First-principles data

1. orthorhombic AsCaRh [Pnma]: DFT (r2SCAN) density 6.45 g/cc, E_hull (compound itself excluded from the hull) 27 meV/atom, cohesive energy Ec 4.44 eV/atom, density of states at the Fermi level 0.44 per eV per atom
2. orthorhombic HfTe₅ (hafnium pentatelluride) [Cmcm], (041) face: r2SCAN+rVV10 γ_surf 0.2 J/m2
3. orthorhombic GeOsS [P2₁2₁2₁]: r2SCAN+rVV10 theoretical bandgap 0.7 eV
4. tetragonal CuLiS₄SnZn [I4̄]: r2SCAN+rVV10 density 3.95 g/cc, cohesive energy Ec 3.70 eV/atom
5. rhombohedral CaMgN₄Sn₂ [R3̄m]: r2SCAN+rVV10 V/N 12 Å^3/atom
6. Zr3Fe [I-42m]: DFT (PBEsol) V/N 19 Å^3/atom; vs experiment: Zr3Fe (Cmcm): volume 20.09 Å³/atom (diffraction)
7. Ni3MnO6 [R3], (10-17) surface: DFT (r2SCAN) γ_surf 1.4 J/m2
8. monoclinic Mo₃O₁₂V₂ [P2₁/c], neutral v_Mo defect: r2SCAN+rVV10 total magnetic moment change ΔM upon vacancy formation 6.09 μ_B
9. tetragonal BaO₆Rb₂Sn₂ [I4/mmm]: DFT (r2SCAN) density 5.51 g/cc, cohesive energy Ec 4.40 eV/atom
10. trigonal N₁₁Ti₅V₄ [P3̄m1]: a learned potential, on a structure that the potential relaxed and DFT didn't volume after relaxation with a machine-learning interatomic potential instead of DFT 9.75 Å^3/atom, MLIP formation energy (MLIP-relaxed structure, no DFT relaxation) -1.115 eV/atom, MLP-predicted formation energy with respect to competing phases for a structure relaxed by the MLP only, without DFT 268 meV/atom
11. orthorhombic BeMg₉ [Pmmn]: DFT (r2SCAN) incompressibility 43 GPa
12. orthorhombic CuAl₂ (copper dialuminide) [Fddd]: DFT (r2SCAN) heat of formation -0.1 eV/atom; vs experiment: CuAl2 (θ, I4/mcm): formation enthalpy -40.2 kJ/mol